Comparing methods with experiment: lattice constant a

Cs2LuAgCl6 (Fm-3m). In the lab it is 10.626 Å (elpasolite (cubic K2NaAlF6 type), powder X-ray diffraction). Calculations give 10.63 Å with r2SCAN.

Fe3Ge (P63/mmc). In the lab it is 5.174 Å (DO19 (Ni3Sn type), powder, X-ray diffraction) and 5.169 Å (diffraction). Calculations give 4.955 Å with LDA.

CoSe (P63/mmc). Measurements give 3.61 Å (freboldite), 3.62 Å (hP4), 3.629 Å (NiAs type) and 3.63 Å (NiAs type). Calculations give 3.551 Å with PBEsol, 3.606 Å with PBE and 3.526 Å with r2SCAN.

RbTaO3 (Pm-3m). Experiment gives 4.041 Å (300 K, synchrotron powder XRD). Calculations give 4.033 Å with r2SCAN, 4.026 Å with HSE06 and 4.069 Å with PBE.